Computed values

Within rVV10, Ti2SSeTe2 in R3m (keeping the Mo2SSeTe2 lattice) is found to have a mean nearest-neighbour distance of 2.586 Å and a ⟨d_NN⟩ (Ti site, 6-fold coordination) of 2.646 Å.
CuNiRu in P3m1 was studied in DFT-HSE06, where its formation enthalpy equals 0.28 eV/atom.
Within DFT-PBEsol, Ga5P3Sb2 in R3m is found to have an elastic constant C44 of 34.96 GPa, a ν (Hill average) of 0.257, an empirical Vickers hardness estimate of 5.802 GPa, a longitudinal sound velocity v_l (polycrystalline) of 4.909 km s⁻¹, a polycrystalline transverse sound velocity of 2.807 km s⁻¹ and an elastic Debye temperature θ_D of 325.0 K.
Within DFT-PBEsol, Cd3Mg2S5 in Imm2 is found to have a ⟨ε_∞⟩ of 5.294 and a static refractive index n(0) averaged over directions of 2.301.
Hf2Cl4I3Br in P1 was studied in HSEsol (remark: doubtful: it includes the strain energy of another functional's geometry), where its energy relative to the composition-weighted average of HfCl2Br2 and HfCl2I2 in their P2/c forms equals 0.688 meV per atom.
Measurements on CaSnO3 (R-3) find a band gap of 4.4 eV (powder, optical absorption). ilmenite-type calcium tin oxide was studied in DFT-HSE06, where its computed E_gap equals 4.81 eV.
When MnO2 (P42/mnm) at ambient pressure is measured, the ordered moment is 2.34 μB (for Mn). Within WC, manganese dioxide (MnO2) in Pnnm (at 4.5 GPa) is found to have a largest atomic spin magnetic moment of 2.514 Bohr magnetons.
Within DFT-r2SCAN, dihafnium silicide (Hf2Si) in I4/mcm (ε_[110] = -2%, uniaxial) is found to have a volume of 18.3 Å3/atom.
Within PET-OMat-S (machine-learned potential), ScNiF6 in R-3 is found to have a volume of 13.8 Å3/atom.
Within PET-OMAD-S (machine-learned potential), InIr2Ta in I4/mmm is found to have a lowest zone-center optical phonon frequency (negative if imaginary) of 96.04 cm⁻¹.
Co3Cr in Pm-3m was studied in DFT-PBEsol, where its volume equals 10.1 Å3/atom.
Within DFT-HSE06, In3AsSb2 in P3m1 is found to have a density of states within about 0.2 eV of the Fermi energy of 0.019 states/eV per atom.
CuCd4 in I4/mmm was studied in optB88-vdW, where its volume equals 19.5 Å3/atom.
ZnAg2MgCa in F222 was studied in MACE-MPA-0 (machine-learned potential), where its volume equals 22.1 Å3/atom.
HfTeH2 in R3m was studied in HISS, where its bulk modulus equals 100 GPa.
Ag2CdPbS4 in I-42m was studied in DFT (LDA), where its formation enthalpy equals -0.27 eV/atom.
Pd4Al3 in Immm was studied in PET-OMAD-S (machine-learned potential), where its bulk modulus equals 152 GPa.
Sn4Cu in Ccce (ε_[010] = -2%, uniaxial) was studied in vdW-DF3-opt1, where its computed E_gap equals 0.00 eV.
Pb6STe5 in C2/m was studied in MACE-MPA-0 (machine-learned potential), where its Voigt–Reuss–Hill shear modulus equals 20.85 GPa, its Hill Young's modulus E_H equals 53.07 GPa, its ν (Hill average) equals 0.273, its longitudinal sound velocity v_l (polycrystalline) equals 2.927 km s⁻¹, its polycrystalline transverse sound velocity equals 1.636 km s⁻¹ and its elastic Debye temperature θ_D equals 167.4 K.
In experiments on Zn2SiO4 (rhombohedral, R-3) at ambient pressure, the size of the birefringence is 0.02. In experiments on Zn2SiO4 (willemite, R-3) at ambient pressure, the refractive index is 1.69 (at 589 nm, single value listed). zinc silicate (Zn2SiO4) in I-42d (at 3 GPa) was studied in r²SCAN+D3(BJ)-ATM, where its lowest zone-center optical phonon frequency (negative if imaginary) equals 95.84 cm⁻¹, its ⟨ε_∞⟩ equals 3.212, its static refractive index n(0) averaged over directions equals 1.792 and its birefringence Δn (n_e − n_o) equals -0.021.
WN in Pnma was studied in DFT-HSE06, where its density of states within about 0.2 eV of the Fermi energy equals 0.280 states/eV per atom.
Ti6NbMo2Ni3 in Cmmm was studied in PET-OMat-S (machine-learned potential), where its volume equals 15.0 Å3/atom.
Within AM05, ZrAgRb2OF5 in I4mm is found to have a harmonic mean of the directional hole effective masses of 1.657 m_e.
Within optB88-vdW, AlIn3N3Sb in Pmm2 is found to have a computed E_gap of 0.00 eV.
MgCd4Te2S3 in Cm was studied in DFT-r2SCAN, where its formation enthalpy equals -0.83 eV/atom.
Within DFT-HSE06, B4PAsSb2 in R3m (+1% uniaxial deformation along [11-20], cell otherwise fixed) is found to have a mean nearest-neighbour distance of 2.074 Å, a shortest center-to-vertex distance in the Sb coordination polyhedron of 2.186 Å and a distance from Sb to its farthest first-shell neighbor of 2.281 Å.
Within DFT-PBEsol, CdIn2Te2Se2 in C2 (remark: doubtful) is found to have a ⟨ε_∞⟩ of 9.466 and a static refractive index n(0) averaged over directions of 3.077.
KP3 in I4/mcm was studied in DFT-r2SCAN (remark: without LO-TO splitting), where its highest phonon wavenumber at q = 0 (without LO–TO splitting) equals 817 cm⁻¹.
Ga2In2Sb3As in P3m1 (ε_biax = +3% in the (0001) plane) was studied in PET-MAD-S 1.6 (machine-learned potential) (remark: without LO-TO splitting), where its highest phonon wavenumber at q = 0 (without LO–TO splitting) equals 216 cm⁻¹.
InZnTlCl6 in P312 was studied in DFT-PBEsol, where its electron band mass equals 0.67 m_e.
Experiment gives unstrained SiO2 (phase not stated) a static permittivity of 3.9. Within DFT-r2SCAN, coesite (SiO2) in C2/c (-1.2% biaxial strain in the (100) plane) is found to have a static dielectric constant κ of 5.1.
GaZnCoIr in F-43m was studied in DFT-PBEsol, where its density of states within about 0.2 eV of the Fermi energy equals 0.421 states/eV per atom, its mean Fermi speed equals 5.359 10⁵ m/s, its Voigt–Reuss–Hill shear modulus equals 85.84 GPa, its Hill Young's modulus E_H equals 227.6 GPa, its elastic constant C11 equals 293.6 GPa and its elastic constant C12 equals 180.3 GPa.